First-principles data

Crystal; Symmetry; System; experiment; Theory; Remark; Result
2H-tin disulfide; P-3m1; 2D sheet, 2-layer slab; -; MACE-MPA-0+D3(BJ) (machine-learned potential); -; energy of cleavage 0.33 J m-2
Si5Sn; P3m1; (11-20) surface plane, 4.0-Å-thick slab passivated with hydrogen; -; PBE; -; electron affinity χ 3.06 eV
CdHg2S3; P3m1; Ag substituting for Hg (site 1 of 2), 1 in 8; -; PBEsol; doubtful; "total spin moment per cell 0.415 μB; largest atomic spin magnetic moment 0.056 μB"
Co2PdSi6; P-3m1; (10-10) surface plane, film thickness 13.1 Å; -; r2SCAN; -; specific surface energy 1.76 J m-2
KYCdN2; P-4m2; -; -; MACE-MPA-0 (machine-learned potential); -; "Hill shear modulus 19.78 GPa; Young's modulus E in the Hill approximation 51.68 GPa; C11 97.22 GPa; C12 54.68 GPa; C13 11.21 GPa; C33 71.45 GPa"
YCl (yttrium monochloride); R-3m; 2D sheet, layer count 1; -; PBE+D3(BJ); -; energy of cleavage 0.24 J m-2
Al6TiW; Cmmm; neutral Ti-site vacancy (VTi), relative to the pure elements, supercell of 32 atoms; -; r2SCAN; -; formation energy E_f 2.44 eV
HfS2Se4Te2Zr3; -; 2D sheet; -; r2SCAN; -; mixing energy relative to isostructural Hf2SSe2Te and Zr2SSe2Te sheets -0.045 meV atom⁻¹
STeW; P3m1; P dopant on a Te site (PTe) (site 1 of 4), 1/12 substitution; -; r²SCAN+D3(BJ); -; "a-axis lattice constant 3.322 Å; unit cell dimension c 26.45 Å; mean distance between the dopant and its 3 nearest neighbours 2.415 Å; change in average atomic volume -1.631 %"
Mo3S5Se; -; 2D sheet; -; HSE06@PBE; doubtful; E_vac − E_VBM 6.09 eV
Bi2SiZn; I-42d; -; -; r2SCAN; -; calculated bandgap 0.00 eV
Hg3S2Te2Zn; P3m1; -; -; Stillinger-Weber (force field); -; compression modulus 55 GPa
Al2NP; R3m; (11-20) surface, 6.9 Å film; -; HSE06; -; electron affinity χ 3.53 eV
β-gallium(III) selenide; Cc; neutral Se-site vacancy (VSe) (site 3 of 3), 30 atoms/cell; -; PBEsol; -; "average outward displacement of the defect's nearest neighbors -0.113 Å; maximum change in position of a host atom 0.697 Å"
AlCuLi6; P-6m2; -; -; PBEsol; -; "D(E) averaged from about 0.4 eV below to about 0.4 eV above EF 0.372 states/eV per atom; Hill shear modulus 8.77 GPa; Young's modulus E in the Hill approximation 23.71 GPa; C11 39.86 GPa; C12 29.74 GPa; C13 8.93 GPa"
Al2AsP; Cm; neutral As-site vacancy (VAs) (site 3 of 3), relative to the pure elements, supercell of 48 atoms; -; LDA; doubtful: it includes the strain energy of another functional's geometry; formation energy E_f 4.06 eV
W2SSe3; P2/m; -; -; SevenNet-l3i5+D3(BJ) (machine-learned potential); -; mean atomic volume 19.3 Å^3/atom
LiGaO2; I41/amd; (001) surface, 4.3 Å film; -; LDA; -; electron affinity χ 5.24 eV
LiCl; -; (10-10) film, about 14 Å thick, with F for the outermost Cl; -; HSE06@PBE; -; calculated direct band gap 6.988 eV
BiGaO3; C2/m; (001) surface plane, film thickness 6.9 Å; -; PBE; -; "⟨dNN⟩ 2.054 Å; slab thickness between the outermost nuclei 4.339 Å; minimum atomic pair distance r_min 1.969 Å"
Hf3S5Se; Cm; 2D sheet, layer count 1; -; PBE+D3(BJ); -; ΔHf -1.55 eV atom⁻¹
NbRu2Ti; Fm-3m; (110) surface plane, film thickness 6.6 Å; -; SevenNet-0 (machine-learned potential); -; specific surface energy 1.52 J m-2
Al3GePd4; R3; -; -; PW91; doubtful: it includes the strain energy of another functional's geometry; ΔHf -0.76 eV atom⁻¹
alpha-cristobalite silica; P4_12_12; (001) surface plane, film thickness 5.3 Å; bulk SiO2 (P42/mnm): optical gap = 8.75 eV (single crystal, 290 K, optical absorption threshold); HSE06@PBE; -; calculated direct band gap 5.241 eV